First-principles data

A (100)-oriented film of GeSiW (~8 Å thick, outermost Ge replaced by Sn) was studied in DFT (PBEsol), where its workfunction equals 4.62 eV.

A (100)-oriented film of AlCu (~9 Å thick, outermost Al replaced by Ni) was studied in DFT (r2SCAN), where its workfunction equals 4.53 eV.

the (010) CN2Nb2Ti surface (Imm2) (4.3 Å thick film) was studied in optB88-vdW, where its workfunction equals 3.39 eV.

The (11-20) surface of TaWMo (P3m1) (4.5 Å film) was studied in rev-vdW-DF2, where its workfunction equals 4.85 eV.

The (100) surface of HfNi2Si2 (I4/mmm) (5.6 Å film) was studied in DFT (r2SCAN), where its workfunction equals 4.69 eV.

When Cd (hexagonal close-packed, P63/mmc) is measured, the work function is 4.07 eV (photoelectric). The (001) face of Cd (elemental cadmium) (I4/mmm) (10.1 Å thick film) was studied in DFT (PBEsol), where its workfunction equals 3.96 eV.

the (11-20) GaInNSb surface (R3m) (9.7 Å thick film) was studied in r2SCAN+D3(BJ), where its workfunction equals 4.36 eV.

Within DFT (LDA), a two-dimensional structure of BiInMnTe4 (R3m) (2-layer) (remark: doubtful) is found to have a workfunction of 5.17 eV.

Within DFT (PBEsol), the (110) face of TaTe4 (tantalum tetratelluride) (P4/mcc) (18.8 Å thick film) is found to have a workfunction of 4.01 eV.

Within DFT (PBEsol), the (101) C16 Al2Cu surface (5.6 Å thick film) is found to have a workfunction of 4.48 eV.

Within DFT (PBEsol), the (110) CoCu3Ni2 surface (Pmmm) (6.2 Å thick film) is found to have a workfunction of 4.99 eV.

Within RPBE, the (100) GeSi3TaTi surface (C2) (8.5 Å thick film) is found to have a workfunction of 4.12 eV.

Experiment gives the (001) surface of Fe (Im-3m) a work function of 4.67 eV ((001) face). the (001) bcc elemental iron surface (5.7 Å thick film) was studied in DFT (LDA), where its workfunction equals 3.87 eV.

the (001) NaCl-type yttrium monoantimonide surface (15.3 Å thick film) was studied in DFT (PBEsol), where its workfunction equals 4.13 eV.

the (11-20) Al2AsBi surface (R3m) (6.4 Å thick film) was studied in PBE+D3(BJ), where its workfunction equals 4.71 eV.

Measurements on TaSe2 (P63/mmc) find a work function of 5.5 eV (film, 4 layers, in-situ ultraviolet photoemission). A sheet of 1T-TaSe2 (P-3m1) (1 layer) was studied in optB88-vdW, where its workfunction equals 4.80 eV.